Simulation summary

Q: What does PET-OMat-S (machine-learned potential) give for Ba₄SeS₃I₄ [C2]?
A: The B0 is 20 GPa.

Q: What does LAK give for ScAgPtZn [F-43m]?
A: The volume per atom is 17.5 Å³/atom.

Task: estimate the PBEsol+D3 result for GaSrPO [P3m1].
Answer: volume per atom 19.3 Å³/atom

Task: estimate the GGA-PBEsol result for wurtzite HgSe [P63mc] (remark: doubtful).
Answer: κL,c(300 K) 1.223 W m-1 K-1
When HgSe (F-43m) is measured, the thermal conductivity is 1 W/(m K) (300 K).

Q: What does PET-MAD-S 1.6 (machine-learned potential) give for ordered Mo₀.₅W₀.₅Si₂ [Cmmm]?
A: The B0 is 197 GPa.

Q: What does PET-OMat-S (machine-learned potential) give for the barium strontium iron oxide BaSr₂FeO₅ [Immm]?
A: The B0 is 92 GPa.

Q: What does GGA-PBEsol give for the zirconium tantalum boride ZrTaB₄ [Immm]?
A: The room-temperature resistivity is 6.2 μΩ cm.

Q: What does HSE give for MgYScCo2 [I-4m2]?
A: The E_form is 0.22 eV per atom.

Task: estimate the PBEsol+D3 result for Sr₂SiO₄ [I4/mmm].
Answer: θD from the mean sound velocity 604.1 K

Task: estimate the HSE result for the calcium tungsten sulfide CaWS₄ [I4₁/a].
Answer: calculated bandgap 1.70 eV

Task: estimate the LDA result for ordered Sc₀.₈Ga₀.₂N [Immm].
Answer: E_form -1.90 eV per atom

Q: What does HSE give for Cd₂K₂F₄BrCl [I4mm]?
A: The calculated bandgap is 4.58 eV.

Task: estimate the r²SCAN result for ordered Cd₀.₅Hg₀.₅S [P4̄m2] (superlattice, 3/3 stacking).
Answer: volume per atom 25.7 Å³/atom

Task: estimate the HSE result for BaSrAg2SbAs [C2/m].
Answer: volume per atom 28.3 Å³/atom

Q: What does GGA-PBEsol give for ordered MgAuAl₀.₅Ga₀.₅ [P4̄m2]?
A: The calculated bandgap is 0.00 eV.

Q: What does HSE give for the manganese boride Mn₃B₄ [Immm]?
A: The magnetic moment per atom is 1.26 Bohr magnetons per atom.

Task: estimate the SCAN result for ZrGaAl2 [I4/mmm] (at 15 GPa).
Answer: volume per atom 15.6 Å³/atom

Task: estimate the MACE-MPA-0 (machine-learned potential) result for the magnesium tantalum oxide MgTa₂O₆ [C2/m] (remark: doubtful: the cells may differ in a second way, such as a distortion that only some of them made, so their differences needn't come from the stated change).
Answer: volume per atom 12.8 Å³/atom
In the lab, MgTa2O6 (P42/mnm) shows a volume of 11.38 Å³/atom (diffraction).

Task: estimate the HSE result for Mn₃Pb intermetallic [Fm3̄m] (remark: not the ground state).
Answer: lowest optical-branch frequency at the BZ center (negative for an imaginary mode) 102.6 cm-1

Q: What does PET-MAD-S 1.6 (machine-learned potential) give for SrAs₂O₆ [C2/m]?
A: The volume per atom is 12.9 Å³/atom.

Task: estimate the AM05 result for Mg₂CdSc₆Hg₃ intermetallic [Cmmm].
Answer: calculated bandgap 0.00 eV

Task: estimate the GGA-PBEsol result for ScZnGaGe [Pmmm].
Answer: volume per atom 16.4 Å³/atom

Q: What does GGA-PBEsol give for the tantalum titanium nitride TaTiN [P3̄m1]?
A: The room-temperature resistivity is 24.7 μΩ cm.

Q: What does PET-OMat-S (machine-learned potential) give for TiSnS4 [I-4]?
A: The lowest optical-branch frequency at the BZ center (negative for an imaginary mode) is 70.00 cm-1, the lattice thermal conductivity (κxx + κyy + κzz)/3 at 300 K is 1.820 W m-1 K-1, the 300 K lattice thermal conductivity (LTC) transverse to the c axis is 1.680 W m-1 K-1, the κL,c(300 K) is 2.101 W m-1 K-1 and the direction-averaged lattice contribution to the thermal conductivity at 300 K with every element isotopically pure is 1.830 W m-1 K-1.

Q: What does r²SCAN give for orthorhombic WP₂ (+2% (001) biaxial strain)?
A: The lowest optical-branch frequency at the BZ center (negative for an imaginary mode) is 154.7 cm-1.

Q: What does GGA-PBEsol give for B₄P₂AsSb [Pmm2]?
A: The calculated direct gap Eg,dir is 0.728 eV.

Q: What does MACE-MPA-0 (machine-learned potential) give for Si₅C [P3m1] (external pressure of 6 GPa)?
A: The volume per atom is 15.9 Å³/atom.

Q: What does GGA-PBEsol give for the potassium copper selenide KCu₃Se₂ [P3̄m1]?
A: The mh* (harmonic average over directions) is 0.524 m0, the Hill-averaged shear modulus GH is 11.38 GPa, the polycrystalline Young's modulus (Hill) is 28.50 GPa, the elastic constant C11 is 45.76 GPa and the elastic constant C12 is 14.53 GPa.

Q: What does r²SCAN give for the yttrium niobium oxide YNbO₄ [F4̄3m] (remark: doubtful)?
A: The mh* (harmonic average over directions) is 2.352 m0.

Task: estimate the HSE06+D3 result for Al₂Mg₂S₃Te₂ [P3̄m1] (-1.6% (0001) biaxial strain).
Answer: calculated bandgap 2.87 eV

Q: What does r²SCAN give for the barium strontium copper germanide BaSrCuGe [R3m]?
A: The calculated bandgap is 0.00 eV.

Q: What does r²SCAN give for Ag3PS4 [Pmn21] (+1.5% biaxial strain in the (001) plane, other dimensions held)?
A: The lowest optical-branch frequency at the BZ center (negative for an imaginary mode) is 23.94 cm-1.